Formula, Space group, Case, Theory, Remark, Result, experiment
CdHg4Se5, I-4, -, PBEsol, without LO-TO splitting, highest zone-center phonon frequency 183 cm⁻¹, -
orthorhombic SrMgPt2Ga4, Amm2, -, r2SCAN, -, electron-phonon coupling constant λ 0.500; electrons' mean free path at 300 K 7.046 nm, -
tetragonal AgIr7, P4/mmm, -0.5% (110) biaxial strain, r2SCAN, -, lowest optical phonon at the zone centre (negative if imaginary) 51.17 cm⁻¹, -
monoclinic Cu2InGaO4, P2/m, -, PBEsol, -, lowest optical phonon at the zone centre (negative if imaginary) 49.13 cm⁻¹, -
orthorhombic La4SeS3F4, Fmm2, -, vdW-DF2, -, hole mass (harmonic mean over directions) 0.716 m_e; energy of mixing from LaSF and LaSeF in the P-6m2 structure 5.197 meV/atom, -
tetragonal ZrSc3Fe2Pd2, I4mm, -, PBEsol, -, bulk modulus 137 GPa, -
monoclinic K2Li4LaAcAs4, C2/m, +1% (001) biaxial strain, HSE06, -, calculated band gap 1.48 eV, -
cubic TiNi2Pb, Fm-3m, -, OFR2, -, density of states within about 0.2 eV of the Fermi level 0.630 states/eV per atom; mean Fermi velocity 3.358 10⁵ m/s, -
tetragonal RbMgTlF4, I4mm, -1.2% (001) biaxial strain, SCAN+rVV10, -, calculated band gap 4.48 eV, -
orthorhombic Rh2AgZn3, Cmmm, -, BEEF-vdW, without LO-TO splitting, highest zone-center phonon frequency 214 cm⁻¹, -
tetragonal LaNiRuGe2, I-4m2, -, HSE06, -, elastic constant C33 158.2 GPa; elastic constant C44 89.32 GPa; Poisson's ratio (Hill average) 0.241; longitudinal speed of sound in a polycrystal 5.241 km/s; transverse speed of sound in a polycrystal 3.063 km/s; elastic Debye temperature 386.6 K, -
tetragonal MgAu5As, P4/mmm, -, r2SCAN, without LO-TO splitting, highest zone-center phonon frequency 219 cm⁻¹, -
hexagonal Ti2S, P63/mmc, -, PBEsol+DMFT, -, calculated band gap 0.00 eV, "Ti2S (Pnnm): band gap 0 eV (metallic, no gap)"
tetragonal LaLuNb2O8, I-4, -, r²SCAN+D3(BJ)-ATM, -, volume 12.9 Å³ per atom, -
orthorhombic Sr2SnO4, Cmce, -, HSE06, -, calculated smallest direct gap 4.813 eV, "optical gap 4.6 eV (roughly, at an unstated temperature, by optical absorption)"
monoclinic Sn2Bi2S5, Cm, -, r2SCAN, doubtful: the gap is so narrow that the bands may be inverted, mean electron effective mass 0.24 electron masses, -
cubic TiIrHgAl, F-43m, -, PET-OMat-S (machine-learned potential), without LO-TO splitting, highest zone-center phonon frequency 237 cm⁻¹, -
monoclinic CsBeBrCl2, Cc, -, PBEsol, -, highest zone-centre vibration of the computed cell 598.6 cm⁻¹; energy of mixing from CsBeCl3 and CsBeBr3 in the Cmc21 structure 1.147 meV/atom, -
rhombohedral BaHfBi2, R-3m, -, PBEsol, -, formation energy -0.53 eV per atom, -
tetragonal LiFeBr4, I-4, -, PBEsol, -, formation energy -0.93 eV per atom, -
BaAg2Sn, R-3m, -, SevenNet-0 (machine-learned potential), -, formation energy -0.37 eV per atom, -
orthorhombic La3ZnCdSn2, Imm2, -, rev-vdW-DF2, doubtful: it includes the strain energy of another functional's geometry, energy of mixing from La3Zn2Sn2 and La3Cd2Sn2 in the Immm structure 2.567 meV/atom, -
monoclinic Au4SnSb, C2/m, -, PET-OMAD-S (machine-learned potential), -, bulk modulus 102 GPa, -
CaMgIn2I6, Pm, -, rVV10, -, lowest optical phonon at the zone centre (negative if imaginary) 24.17 cm⁻¹, -